DFT results

Q: What does DFT-r2SCAN give for perovskite potassium nickel trifluoride (remark: not the ground state; doubtful)?
A: The calculated largest eigenvalue gap in the neighborhood of the Fermi level is 2.544 eV.
In experiments on it, the band gap is 6.2 eV (cubic perovskite, approximate value).

Q: What does DFT-PBE give for a Li_Zn center in ZnGeCSe [I212121] (12.5% Li doping)?
A: The calculated largest eigenvalue gap in the neighborhood of the Fermi level is 0.279 eV and the calculated ε(lowest unoccupied) − ε(highest occupied) is 0.000 eV.

Task: estimate the rev-vdW-DF2 result for a two-dimensional crystal of germanium diiodide [R-3m] (1-layer slab).
Answer: electron affinity χ 3.90 eV

Q: What does MS2 give for a (001) surface slab of zirconium monocarbide (thickness ~9 Å, Ti replacing the outermost Zr atoms)?
A: The electronic density of states near the Fermi level (within about 0.2 eV) is 0.136 states/eV per atom.

Q: What does revTPSS give for Ni3FeO4 [Pm-3m] (remark: not the ground state; doubtful: it includes the strain energy of another functional's geometry)?
A: The mixing enthalpy with respect to Fm-3m FeO and Fm-3m NiO is 20.62 meV atom⁻¹.

Task: estimate the rigid-ion Morse (force field) result for SnZn2SiO6 [R-3].
Answer: mean atomic volume 10.3 Å³ per atom

Q: What does DFT-PBE give for a two-dimensional crystal of YCBr?
A: The electronic density of states near the Fermi level (within about 0.4 eV) is 0.237 states/eV per atom.

Q: What does PBE+D3(BJ) give for a two-dimensional crystal of GaIn5Se6 [Cm] (1-layer slab)?
A: The heat of formation is -0.42 eV atom⁻¹.

Task: estimate the DFT-r2SCAN result for B3PAsSb [P3m1].
Answer: calculated smallest direct gap 1.706 eV

Task: estimate the DFT-PBEsol result for the (001) surface of ZnMn2S3 [Immm] (5.3 Å slab) (remark: not the ground state).
Answer: electronic density of states near the Fermi level (within about 0.2 eV) 0.346 states/eV per atom, spin polarization ratio near the Fermi energy 32.77 % and maximum spin magnetic moment on a single atom 3.898 μB

Task: estimate the MACE-MPA-0 (machine-learned potential) result for a Cr_Ni center in nickel ditelluride [C2/m] (biaxial ε∥ = -0.75% on (10-10), doping level 1/8) (remark: doubtful: it includes the strain energy of another functional's geometry).
Answer: energy of substitution 0.65 eV

Q: What does DFT-PBEsol give for CdMgTe2 [R3m]?
A: The a is 4.576 Å, the c-axis lattice parameter is 22.34 Å, the calculated density is 4.819 g/cm3, the nearest-neighbor distance averaged over all atoms is 2.794 Å and the mean Cd–neighbor distance (4 nearest neighbors) is 2.810 Å.

Task: estimate the DFT-PBE result for a (111) surface slab of diiridium phosphide (thickness ~10 Å, Co replacing the outermost Ir atoms).
Answer: electronic density of states near the Fermi level (within about 0.2 eV) 0.900 states/eV per atom, spin polarization ratio near the Fermi energy -63.75 % and maximum spin magnetic moment on a single atom 1.077 μB

Q: What does DFT-PBEsol give for a two-dimensional crystal of Ge2PBr (in-plane strain εxx = εyy = +2%)?
A: The VBM depth below vacuum is 5.51 eV.

Q: What does DFT-PBE give for YGa3O6 [R3]?
A: The bulk modulus B is 160 GPa.

Task: estimate the DFT-PBEsol result for InCuNi2 [P-6m2].
Answer: calculated density 8.328 g/cm3, nearest-neighbor distance averaged over all atoms 2.472 Å, a 4.864 Å, c-axis lattice parameter 8.633 Å and mean Cu–neighbor distance (13 nearest neighbors) 2.846 Å

Q: What does optB88-vdW give for a neutral V_S center (site 1 of 3) in ZrHfS3Te [P3m1] (24-atom supercell, referenced to the pure elements) (remark: doubtful: it includes the strain energy of another functional's geometry)?
A: The E_f is 4.63 eV.

Q: What does DFT-PBE give for Ga6Al2CaBa [C222] (remark: doubtful)?
A: The mixing enthalpy with respect to Cmmm BaCaAl8 and Cmmm BaCaGa8 is -8.612 meV atom⁻¹.

Task: estimate the PBE+D3(BJ) result for Hf4Se3Te5 [P3m1].
Answer: electronic density of states near the Fermi level (within about 0.4 eV) 0.242 states/eV per atom

Q: What does DFT-PBE give for In2GaAlSb4 [Cm]?
A: The bulk modulus B is 41 GPa.

Q: What does DFT-r2SCAN give for the (110) surface of alpha-BiLi (4.7 Å slab) (remark: doubtful: it includes the strain energy of another functional's geometry)?
A: The surface formation energy is 0.38 J/m2.

Task: estimate the DFT-PBEsol result for the (110) surface of L10-ordered GaMn (5.7 Å slab).
Answer: electronic density of states near the Fermi level (within about 0.2 eV) 0.874 states/eV per atom, spin polarization ratio near the Fermi energy 3.92 % and maximum spin magnetic moment on a single atom 3.005 μB

Task: estimate the DFT-PBE result for Cd3Mg3Te5S [P31m].
Answer: heat of formation -0.72 eV atom⁻¹

Task: estimate the DFT-r2SCAN result for the (110) surface of molybdenum (8.9 Å slab).
Answer: WF 4.65 eV
As measured, it has a work function of 4.95 eV ((110) face).